Q: What does MACE-MPA-0 (machine-learned potential) give for Mg₂FeH₆ (space group #225) (under +4.5% shear between [110] and [001]) (remark: without LO-TO splitting)?
A: The highest zone-center phonon frequency is 1910 cm-1.
Experimentally, unstrained Mg2FeH6 (Fm-3m) has a highest zone-centre phonon of 1873 cm⁻¹ (Raman and inelastic neutron scattering).

Q: What does rVV10 give for TiZr₃SSe₇ (space group #156) (+1.2% biaxial strain parallel to (0001))?
A: The volume is 25.2 Å³/atom.